{"compound": "rutile manganese dioxide", "method": "DFT-PBE", "volume [Å^3/atom]": 9, "expt.": "volume = 9.21 Å³/atom (diffraction)"}
{"compound": "NaMn₃O₄", "space_group": "C2/m, no. 12", "method": "DFT-r2SCAN", "net magnetic moment μ [μ_B/atom]": 0.0}
{"compound": "LiMnRhO4", "space_group": "Imma", "system": "element: Li", "method": "DFT-r2SCAN", "average binding energy of the Li atoms [eV per atom]": 4.49, "average open-circuit voltage (OCV) for full lithium removal [V]": 4.49, "volume expansion on Li insertion, relative to the empty host [%]": 0.3, "energy of the fully Li-extracted structure relative to competing phases [meV atom⁻¹]": 179, "V_avg for complete Li removal [V]": 4.49}
{"compound": "iron silicon sulfide", "space_group": "Fd3̄m, no. 227", "method": "DFT-HSE06", "calculated energy band gap [eV]": 2.0, "expt.": "Fe2SiS4 (Pnma): band gap = 1.54 eV (direct)"}